{"compound": "monoclinic Al2In4ZnSiP8", "space_group": "P2, monoclinic", "method": "DFT-HSE06", "theoretical least direct gap [eV]": 1.97, "theoretical band gap with spin-orbit coupling [eV]": 1.96}
{"compound": "cubic Ru2TlO6", "space_group": "Fd-3m, cubic", "method": "DFT-r2SCAN", "energy of formation [eV per atom]": -1.0}
{"compound": "orthorhombic Zn3Tl2S4 (001)", "space_group": "Ibam, orthorhombic", "method": "DFT-r2SCAN", "surface energy [J/m²]": 0.2}
{"compound": "trigonal Al3BC3", "space_group": "P-3c1, trigonal", "method": "DFT-r2SCAN", "net moment [μB per atom]": 0.0}
{"compound": "CaAlB3O7", "space_group": "Cmme", "method": "DFT-r2SCAN", "shear modulus [GPa]": 130, "Young's modulus [GPa]": 319}
{"compound": "Sc4Ta3C7", "space_group": "P2/m", "system": "no spin", "method": "DFT-r2SCAN", "volume [Å³ per atom]": 12}
{"compound": "Ni2GaSi3", "space_group": "Pn-3m", "method": "revTPSS", "energy of formation [eV per atom]": -0.4}
{"compound": "RbZr2Ir3Pd2Al2As2", "space_group": "P63/mmc", "system": "(0001) surface", "method": "DFT-r2SCAN", "surface energy [J/m²]": 0.4}
{"compound": "B2 TiRu", "space_group": "Pm-3m", "method": "a learned potential, on slabs that it relaxed and DFT didn't", "mean surface energy of the equilibrium shape, from slabs that a learned potential relaxed and DFT didn't [J/m²]": 3.30, "share of the equilibrium shape on its main form of face, from slabs that a learned potential relaxed and DFT didn't [%]": 49, "flatness of the equilibrium shape, from slabs that a learned potential relaxed and DFT didn't": 1, "elongation of the equilibrium shape, from slabs that a learned potential relaxed and DFT didn't": 1, "sphericity of the equilibrium shape, from slabs that a learned potential relaxed and DFT didn't": 0.97}
{"compound": "IrPt", "space_group": "R-3m", "method": "DFT-r2SCAN", "energy of formation [eV per atom]": 0.1}
{"compound": "orthorhombic B4AsP3", "space_group": "Pmn2_1, orthorhombic", "method": "r²SCAN+rVV10", "energy of formation [eV per atom]": -0.4}
{"compound": "orthorhombic PbS", "space_group": "Pnma, orthorhombic", "measured": "PbS (phase not stated): band gap 0.41 eV (bulk crystal)", "method": "HSE06+D3", "theoretical band gap [eV]": 1.7}
{"compound": "cubic HgCs2Te", "space_group": "Fm-3m, cubic", "method": "G0W0 with spin-orbit coupling", "theoretical band gap [eV]": 2.8}
{"compound": "orthorhombic Na4PtO4H2", "space_group": "Cmmm, orthorhombic", "method": "r²SCAN+rVV10", "energy of formation [eV per atom]": -1.3}
{"compound": "trigonal Mg3Ag2Li3Na4Te8", "space_group": "P3m1, trigonal", "system": "neutral sodium monovacancy", "method": "DFT-r2SCAN", "change of the net moment by a vacancy [μB]": 0.00}
{"compound": "RbCuSiS3", "space_group": "C2/c", "method": "r²SCAN+rVV10", "volume [Å³ per atom]": 22}
{"compound": "trigonal TaSc6Te7I7", "space_group": "P-3, trigonal", "method": "r²SCAN+D4", "remark": "the magnetic order is undecided", "largest atomic moment [μB]": 1.07, "magnetisation [T]": 0.03, "lead of parallel spins over the best other order [meV per magnetic atom]": 0.0}
{"compound": "orthorhombic Sn3Zn3Sb6O16", "space_group": "Pccm, orthorhombic", "method": "DFT-r2SCAN", "volume [Å³ per atom]": 16}
{"compound": "cubic ordered MgSe0.75S0.25", "space_group": "Pm-3m, cubic", "method": "r²SCAN+rVV10", "shear modulus [GPa]": 50, "Young's modulus [GPa]": 122}
{"compound": "tetragonal ordered Rb0.5Na0.5TaO3", "space_group": "P4/mmm, tetragonal", "system": "neutral oxygen monovacancy", "method": "DFT-r2SCAN", "change of the net moment by a vacancy [μB]": 0.00}
{"compound": "orthorhombic ZnK2O2", "space_group": "Ibam, orthorhombic", "method": "r²SCAN+rVV10", "theoretical band gap [eV]": 2.7}
{"compound": "trigonal Si9C9F", "space_group": "P-3m1, trigonal", "method": "r²SCAN+rVV10", "energy above competing phases [meV/atom]": 29}
{"compound": "hexagonal K3Pt3Si2Bi", "space_group": "P-62m, hexagonal", "method": "DFT-PBEsol", "net moment [μB per atom]": 0.0}
{"compound": "Ga2Te2S", "space_group": "Cc", "method": "r²SCAN+rVV10", "density [g/cm³]": 4.99, "energy above competing phases [meV/atom]": 28, "cohesive energy [eV/atom]": 3.34}
{"compound": "orthorhombic MoZnTeO6", "space_group": "P2_12_12, orthorhombic", "measured": "volume 13.16 Å³/atom (293 K, diffraction)", "method": "r²SCAN+D4", "volume [Å³ per atom]": 13}
{"compound": "hexagonal Y3Ca2Ge3", "space_group": "P6_3/mcm, hexagonal", "method": "DFT-r2SCAN", "remark": "the magnetic order is undecided", "largest atomic moment [μB]": 0.08, "magnetisation [T]": 0.05, "size of the spin polarisation at Fermi level [%]": 38}
{"compound": "rhombohedral HfY8N8F2", "space_group": "R-3m, rhombohedral", "method": "r²SCAN+rVV10", "density [g/cm³]": 6.50, "energy above competing phases [meV/atom]": 22, "cohesive energy [eV/atom]": 6.64, "states at Fermi level [per eV per atom]": 0.15}
{"compound": "β-SnF2", "space_group": "P2_12_12_1, orthorhombic", "method": "a fit to the RPA's screening (on r²SCAN's bands)", "inverse range of the screening [Å⁻¹]": 1.23}
{"compound": "trigonal MoW2Sc (01-13)", "space_group": "P3m1, trigonal", "method": "DFT-r2SCAN", "surface energy [J/m²]": 2.6}
{"compound": "Na3Pt5", "space_group": "P4/mmm", "method": "DFT-r2SCAN", "density [g/cm³]": 13.38, "cohesive energy [eV/atom]": 4.04, "states at Fermi level [per eV per atom]": 0.637}
{"compound": "rhombohedral Pb4SF6", "space_group": "R-3m, rhombohedral", "method": "DFT-r2SCAN", "electronic permittivity by r2SCAN": 4.47}
{"compound": "orthorhombic GaMg2NaTe4", "space_group": "Pmn2_1, orthorhombic", "method": "r²SCAN+rVV10", "bulk modulus [GPa]": 33}